DFT results

Ga1 K1 O2 (#33) was studied in HISS, where its mean atomic volume equals 15.3 Å3/atom. When Ga1 K1 O2 (Pbca) is measured, the volume is 15.07 Å³/atom (diffraction).